Computed values

Compound  Symmetry  System  Functional  Calculated bandgap [eV]  observed
alpha-SnO  P4/nmm  sheet, 4 layers  PBE+D3(BJ)  0.3  SnO (P4/nmm): optical gap = 4.2 eV (nanostructure, 1 layer, electron energy-loss onset)